At the PET-OMat-S (machine-learned potential) level, M'-type lutetium tantalate shows a volume per atom of 12.6 Å³/atom. Experimentally, it has a volume of 11.92 Å³/atom (diffraction).
At the PBEsol level, PbCO2Cl (C2/m, No. 12) shows a volume per atom of 16.1 Å³/atom.
At the HSE06 level, manganese aluminum (P4/mmm, No. 123) (at 5 GPa) shows a calculated band gap Eg of 0.00 eV.
At the PBEsol level, RaAlInTe4 (I222, No. 23) (-2.4% uniaxial strain along [100]) shows a total energy per atom referenced to zero strain of 2.977 meV per atom and a uniaxial stress (tension positive) of -1.083 GPa.
At the PBEsol level, Sc2MnAuC (P4/mmm, No. 123) (remark: not the ground state; doubtful: the cells may be in different spin or electronic states, so their differences needn't come from the stated change) shows a lowest q = 0 optical phonon frequency ν_opt (minus sign if imaginary) of 73.54 cm-1.
According to HSE06, ScLaPt2Al2 (P-3m1, No. 164) (at 12 GPa) has a calculated band gap Eg of 0.00 eV.
According to SevenNet-l3i5 (machine-learned potential), CrPt4 (I4/m, No. 87) (remark: not the ground state) has an elastic stiffness constant C44 of 84.14 GPa, a ν_VRH of 0.365, a longitudinal sound velocity vl (polycrystalline) of 3.983 km/s, a transverse acoustic velocity vT in polycrystalline form of 1.835 km/s and a Debye temperature derived from elastic moduli of 249.0 K.
According to r2SCAN, Mg2ZnC3N6 (C2/m, No. 12) has a volume per atom of 10.7 Å³/atom.